DFT results

DFT-r2SCAN run on Ni4VSi3 (Cmm2, #35) finished: density of states within about 0.2 eV of the Fermi energy = 0.658 states/eV per atom
rigid-ion Morse (force field) run on NiO (nickel oxide) (Fm-3m, #225), (001) plane strained biaxially by +0.8% (remark: not the ground state; without LO-TO splitting) finished: ω_max(Γ) = 377 cm^-1; vs experimental value: NiO (Fm-3m): highest zone-centre phonon = 399 cm⁻¹ (at room temperature, by infrared reflectivity, on a single crystal)